In the lab, La2PdO4 (I4/mmm) shows a volume of 14.82 Å³/atom (diffraction). DFT-r2SCAN gives T′-La2PdO4 a mean atomic volume of 14.8 Å^3/atom.

r²SCAN+rVV10 predicts that monoclinic Li2PbCl6 in #12 has a mean atomic volume of 22.9 Å^3/atom.

r²SCAN+rVV10 predicts that ThRh2Ge2 in I4/mmm has a mean atomic volume of 17.9 Å^3/atom.

r²SCAN+rVV10 gives rhombohedral YInSe2 in #166 a mean atomic volume of 28.0 Å^3/atom.